Calculated properties

Compound  Space group  Case  Theory  Remark  Result  experiment
cubic PbTiO3  -  -  PBEsol  doubtful  minimum optical phonon frequency ω_min at the Γ point (imaginary modes negative) -149.3 cm-1  -
thortveitite-type In2Si2O7  -  ε_biax = -2% in the (001) plane  PBEsol  -  cell volume per atom 11.8 Å³/atom  unstrained In2Si2O7 (C2/m): volume = 11.89 Å³/atom (300 K, diffraction)
Ti2CoNiSi2  Amm2  -1.5% biaxial strain in the (010) plane  MACE-MPA-0 (machine-learned potential)  -  strain energy E_s 5.212 meV/atom; mean in-plane stress (negative in compression) -4.384 GPa  -
monoclinic Nb3W3C2N4  Cm  ε_biax = +0.75% in the (001) plane  r2SCAN  -  a-axis length 12.38 Å; cell length b 2.959 Å; length of lattice vector c 7.533 Å; theoretical density 11.92 g/cm3; nearest-neighbor distance averaged over all atoms 2.174 Å; d_min(N–first shell) 2.165 Å  -
rhombohedral Mg2ZnCu3  R-3m  -  LDA  -  theoretical density 6.145 g/cm3; nearest-neighbor distance averaged over all atoms 2.565 Å; a-axis length 4.919 Å; length of lattice vector c 11.79 Å; avg. NN distance at the Zn site (6 neighbors) 2.424 Å  -
AuAlSe2  P3m1  -  PBE  -  computed E_g 0.00 eV  -
orthorhombic ordered Sn0.5Ge0.5N  Ima2  ε_biax = -0.75% in the (001) plane  PBE0@PBE  -  computed lowest direct band-gap energy E_dir 2.752 eV  -
TiTaHfCo9  P4mm  -  SevenNet-0 (machine-learned potential)  -  elastic tensor component C44 77.41 GPa; VRH Poisson's ratio 0.368; polycrystalline longitudinal sound velocity 4.824 km/s; speed of sound (shear waves, polycrystal) 2.204 km/s; θ_D from the mean sound velocity 321.5 K  -